We ran HSE06 on rocksalt GaN [No. 225] (biaxially strained by +4.5% in the (110) plane) (remark: without LO-TO splitting) and found that its highest zone-center phonon frequency is 213 cm-1. In experiments on unstrained GaN (F-43m), the highest zone-centre phonon is 552 cm⁻¹. We ran HSE06 on Ba2LuPO6 [No. 225] (biaxially strained by +1.6% in the (001) plane) (remark: without LO-TO splitting) and found that its highest zone-center phonon frequency is 764 cm-1. When KSrP [No. 216] is calculated with PET-OMat-S (machine-learned potential) (remark: without LO-TO splitting), the highest zone-center phonon frequency is 182 cm-1. When GaCl2I [No. 12] (at a pressure of 6 GPa) is calculated with PET-OMat-S+D3(BJ) (machine-learned potential) (remark: without LO-TO splitting), the highest zone-center phonon frequency is 415 cm-1. When Mo2Cr3Fe [R-3m] (+3% uniaxial strain along [11-20]) is calculated with HSE06 (remark: without LO-TO splitting), the highest zone-center phonon frequency is 355 cm-1. We ran PBEsol on CsAuMnTe2 [No. 67] (constrained to the CsAuHgTe2 lattice) (remark: without LO-TO splitting) and found that its highest zone-center phonon frequency is 203 cm-1. We ran r²SCAN on CaLaNi2Si4 [Amm2] (remark: without LO-TO splitting) and found that its highest zone-center phonon frequency is 389 cm-1. When Li3TaO4 [No. 121] (constrained to the Li3VO4 lattice) is calculated with AM05 (remark: without LO-TO splitting), the highest zone-center phonon frequency is 843 cm-1.